With HSE06, we obtain for AgCuMgSiTe<sub>4</sub> (space group I-4) (carriers: holes) a HSE06 hole effective mass along the lightest direction of 0.52 m0, a HSE06 hole effective mass along the heaviest direction of 0.54 m0, an assured valence-band density of states effective mass at the HSE06 level of 0.53 m0, a hole Fermi surface complexity factor (HSE06) of 1.0, an assured hole Fermi surface complexity factor (HSE06) of 1.0 and a minimum vertical separation between the two highest valence bands near the VBM (HSE06) of 0.04 eV.
Calculations on a single nickel impurity atom in HfTa<sub>2</sub>N (space group P4/nmm) with r²SCAN yield a solution enthalpy ΔH<sub>sol</sub> of nickel of 0.14 eV, a solution energy of Ni at the solubility limit of 0.90 eV and a Ni impurity relaxation volume Ω<sub>rel</sub> of -8.3 Å3.
With DD-r2SCANH with spin-orbit coupling, we obtain for MoSeS (molybdenum sulfide selenide) (space group P-3m1) a computed bandgap of 1.2 eV. Experiment gives MoSeS (P3m1) a band gap of 1.96 eV (film, 1 layer, 13 K, scanning tunnelling spectroscopy).
Calculations on Sm<sub>2</sub>Cu<sub>2</sub>Tl (space group P4/mbm) with r²SCAN yield a mean atomic volume of 22 Å3/atom.
Calculations on Ti<sub>2</sub>CuSi<sub>2</sub> (space group C2/m) with r²SCAN yield a ρ of 5.06 g/cm^3, an energy relative to competing phases of 33 meV atom⁻¹, a crystal binding energy relative to isolated atoms of 5.15 eV/atom and a density of states at the Fermi energy of 0.51 per eV per atom.
With r²SCAN, we obtain for La5O2NS4 (space group C2/m) a bulk modulus B of 82 GPa.
With r²SCAN, we obtain for a (101) slab of TmCuS<sub>2</sub> (space group Pnma) (remark: 4f levels left out) an ionization energy of 5.0 eV.
With B3LYP, we obtain for CuCd<sub>15</sub>Se<sub>16</sub> (space group Im-3m) a formation energy of -0.5 eV/atom.
With r²SCAN, we obtain for B2 CoAl (space group Pm-3m) a ρ of 6.27 g/cm^3, a crystal binding energy relative to isolated atoms of 4.70 eV/atom and a density of states at the Fermi energy of 0.182 per eV per atom. Experimentally, it has a density of 6.14 g/cm³ (B2, from lattice parameters).
Calculations on a (110) slab of La<sub>2</sub>HgSb<sub>4</sub> (space group P-4m2) with r2SCAN+rVV10 yield a vacuum work function of 4.1 eV.
Calculations on Tc3FeAl4 (space group Pmma) with r²SCAN yield a mean atomic volume of 14 Å3/atom.
With r2SCAN with independent particles and HSE06's gap, where absorption reaches 1 per μm, we obtain for MgCd<sub>2</sub>S<sub>3</sub> (space group Cmc2<sub>1</sub>) (gap: HSE06, wavelength: 450, thickness: 500) a photon energy at which the absorption coefficient reaches 1 μm⁻¹ of 2.96 eV.